First-principles data

When SiO₂ [#20] ((001) plane strained biaxially by +1%) is calculated with non-SCC DFTB (tight binding), the mean atomic volume is 14.2 Å³/atom. In the lab, unstrained SiO2 (C2221) shows a volume of 15.08 Å³/atom (diffraction).
When Pt₃Fe [#123] (-1.6% uniaxial strain parallel to [001]) is calculated with SevenNet-0 (machine-learned potential), the mean atomic volume is 14.6 Å³/atom. In the lab, unstrained Pt3Fe (Pm-3m) shows a volume of 14.42 Å³/atom (diffraction).
We ran LDA on ordered Ga₀.₅Al₀.₅P [#115] (at a pressure of 3 GPa) and found that its mean atomic volume is 19.3 Å³/atom.
When CuCs₂SbF₆ [#123] (at a pressure of 2.5 GPa) is calculated with PET-OMAD-S (machine-learned potential), the mean atomic volume is 17.3 Å³/atom.
When Cd₆SSe₂Te₃ [#8] ((001) plane strained biaxially by -0.75%) is calculated with GGA-PBE, the mean atomic volume is 32.1 Å³/atom.
When ordered InP₀.₅As₀.₅ [#31] (-1% uniaxial strain parallel to [100]) is calculated with GFN1-xTB (tight binding), the mean atomic volume is 27.2 Å³/atom.
When Hf2ZrO6 [P-3m1] (at 10 GPa) is calculated with GGA-PBEsol, the mean atomic volume is 10.4 Å³/atom.
When TaTiC₂ [#59] (+0.8% uniaxial strain parallel to [100]) is calculated with r²SCAN, the mean atomic volume is 10.7 Å³/atom.
When InNiPtMn [#216] is calculated with GGA-PBEsol, the mean atomic volume is 14.7 Å³/atom.
When ordered Hf₀.₂Zr₀.₈N [#166] (+3% uniaxial strain parallel to [0001]) is calculated with PET-MAD-S 1.6 (machine-learned potential), the mean atomic volume is 12.2 Å³/atom.
When Sn₅C₃ [#215] is calculated with r²SCAN+D3(BJ), the mean atomic volume is 20.1 Å³/atom.
When HfZrCa₂O₆ [#123] is calculated with GGA-PBE, the mean atomic volume is 14.0 Å³/atom.